Simulation summary

| Crystal | Symmetry | System | Method | Remark | top zone-centre optical mode [cm⁻¹] | lab value |
|---|---|---|---|---|---|---|
| ScBiFe2O6 | R3 | - | PET-OMat-S (machine-learned potential) | without LO-TO splitting | 608 | - |
| ordered MgS0.5Se0.5 | P-4m2 | - | GGA-PBEsol | without LO-TO splitting | 324 | - |
| Sc2InAlN4 | P2/m | -1.5% biaxial strain in the (001) plane | LDA | without LO-TO splitting | 715 | - |
| ordered Mg0.75Zn0.25O | Cmmm | - | GGA-PBEsol | without LO-TO splitting | 555 | - |
| CdZn2SeTe2 | Cm | - | LDA | without LO-TO splitting | 220 | - |
| chalcopyrite AgGaS2 | I-42d | - | LDA | without LO-TO splitting | 367 | highest zone-centre phonon 368 cm⁻¹ (a transverse E mode) |
| SnCdSSe | - | two-dimensional (2D) nanosheet, in-plane ε_xx = ε_yy = -0.8% | PET-OMat-S (machine-learned potential) | without LO-TO splitting | 264 | - |
| Pb2HfZrO6 | P4/mmm | at 12 GPa | MACE-MPA-0 (machine-learned potential) | without LO-TO splitting | 823 | - |